First-principles data

In the lab, unstrained UReB3 (P63/mmc) shows a volume of 11.40 Å³/atom (diffraction). When UReB3 (P63/mmc) (+1.2% biaxial strain in the (0001) plane) is calculated with r2SCAN+SOC, the average volume per atom is 11.5 Å3/atom. We ran PBEsol on TiCs₂I₃Cl₃ (Fmm2) (remark: doubtful) and found that its electron band mass is 1.56 mₑ. We ran r2SCAN+rVV10 on C₅N₄ (R3c) (+3% isotropic strain within the (112̄0) plane) (remark: doubtful) and found that its electron band mass is 2.12 mₑ. We ran r2SCAN on La3NbO7 (Pnma) (-2.4% biaxial strain in the (100) plane) and found that its hole conductivity effective mass (directional harmonic mean) is 2.121 mₑ, its ΔE vs. the undeformed cell is 10.70 meV atom⁻¹ and its mean biaxial stress (tension positive) is -4.839 GPa. We ran r2SCAN+D3(BJ) on eriochalcite (H₄CuO₂Cl₂) (at p = 7.5 GPa) and found that its largest on-site spin moment is 0.662 μB. We ran SevenNet-l3i5 (machine-learned potential) on GeSeS (P4/mbm) and found that its formation energy from the elements is -0.03 eV atom⁻¹. When ordered CrZr₀.₅Ti₀.₅N₂ (C2/m) (parallel spin alignment) is calculated with PBEsol, the average volume per atom is 9.5 Å3/atom. Experiment gives ZrO2 (Fm-3m) a band gap of 5.8 eV (cubic fluorite, indirect). We ran GW (G0W0@PBE) on cubic zirconia and found that its computed VBM–CBM gap is 4.81 eV. We ran PBEsol on AgSbH6 (P4/mmm) (P4/mmm order with 33% unlike pairs) and found that its density of states within about 0.4 eV of the Fermi energy is 0.145 states/eV per atom and its total energy with respect to the Fm3̄m-ordered phase is 68.21 meV atom⁻¹. We ran r2SCAN on Cd₃Ni₆V₂Ta (Cmmm) and found that its density of states within about 0.4 eV of the Fermi energy is 0.798 states/eV per atom. We ran HSE06+D3(BJ) on WTiV₂S₈ (Pmm2) and found that its computed VBM–CBM gap is 0.00 eV. When GaAgY (C2/m) is calculated with HSE06, the formation energy from the elements is -0.56 eV atom⁻¹. When CuInO (Cmme) is calculated with PBEsol+D3(BJ), the density of states within about 0.2 eV of the Fermi energy is 0.114 states/eV per atom. We ran PET-OMat-S (machine-learned potential) on Ga7N2P5 (I-4m2) and found that its lowest zone-center optical phonon frequency (negative if imaginary) is 61.10 1/cm. When W₂HfTa (Fm3̄m) is calculated with PET-MAD-S 1.6 (machine-learned potential), the modulus of rigidity (Hill average) is 50.10 GPa, the VRH-averaged elastic modulus E is 137.8 GPa, the stiffness matrix element C11 is 229.2 GPa, the stiffness matrix element C12 is 160.1 GPa, the stiffness matrix element C44 is 64.30 GPa and the Hill-averaged Poisson ratio is 0.375. When Li (Im-3m) is measured, the volume is 21.61 Å³/atom (293 K, diffraction). We ran r2SCAN-L on bcc lithium and found that its average volume per atom is 18.1 Å3/atom. When Ni₃Te₄ (R3̄m) is calculated with MACE-MPA-0 (machine-learned potential), the lowest zone-center optical phonon frequency (negative if imaginary) is 40.45 1/cm. We ran PBEsol on Ti₂AgLi₃Cs₄Te₈ (C2) (+1% isotropic strain within the (001) plane) and found that its average volume per atom is 35.3 Å3/atom. We ran HLE17 on Ba3ZnP2O (P4/mmm) (at 3 GPa) (remark: doubtful) and found that its electron band mass is 0.74 mₑ. When MnCaO₂ (Pmmn) (at p = 2 GPa) is calculated with OFR2, the largest on-site spin moment is 4.462 μB. We ran r2SCAN on tin telluride (SnTe) (I4/mmm) and found that its density of states within about 0.2 eV of the Fermi energy is 0.158 states/eV per atom and its Fermi velocity averaged over the Fermi surface is 4.773 10⁵ m/s. When hcp aluminum (P6₃/mmc) (-0.8% strain applied along the [0001] axis) is calculated with OFR2 (remark: doubtful: the k-mesh, or the interpolation on it, may be too coarse), the ΔE vs. the undeformed cell is 0.671 meV atom⁻¹ and the uniaxial normal stress (compression negative) is -1.640 GPa. Experimentally, Ar (Fm-3m) at ambient pressure has a band gap of 14.2 eV (exciton series limit in absorption and reflection). We ran HISS on bcc argon (Im3̄m) (at p = 6 GPa) and found that its computed minimum direct band gap is 11.97 eV. We ran PBEsol+D3(BJ) on AgBGeS₄ (I4̄) and found that its formation energy from the elements is -0.42 eV atom⁻¹. When lanthanum yttrium oxide (LaYO₃) (Pm3̄m) is calculated with PBEsol, the median ħω of optical transitions is 5.784 eV. We ran LDA on PdY₈ (P6̄2m) (-0.8% isotropic strain within the (0001) plane) and found that its density of states within about 0.2 eV of the Fermi energy is 1.316 states/eV per atom. When Ni4N3 (I4/mmm) is calculated with PBEsol, the density of states within about 0.2 eV of the Fermi energy is 0.768 states/eV per atom. When BaSBr (Immm) is calculated with PBEsol, the elastic Debye temperature θD is 139.2 K. We ran PET-OMat-S (machine-learned potential) on Ru2NiAl2 (I4mm) and found that its formation energy from the elements is -0.42 eV atom⁻¹. We ran TASK on ordered Ba₀.₅Sr₀.₅GeSe₂ (P2/m) (lattice fixed to that of BaSrSn₂Se₄) (remark: doubtful) and found that its hole conductivity effective mass (directional harmonic mean) is 0.700 mₑ. We ran HSE06 on MnSrF₆ (P312) (lattice fixed to that of CaMnF₆) and found that its net spin moment is 0.38 μ_B/atom. When Lu₅CSe₄ (I4/m) is calculated with PBEsol, the average volume per atom is 20.2 Å3/atom.